Computed values

We ran r2SCAN on Mg3Fe2Ga [Fd-3m, #227] and found that its states at the Fermi level is 0.39 per eV per atom.
Measurements on C4H8CuN2O6 (P21/c) find a volume of 10.68 Å³/atom (298 K, diffraction). We ran r2SCAN+U+rVV10 on C4H8CuN2O6 [P2_1/c, #14] and found that its volume is 10.3 Å³ per atom.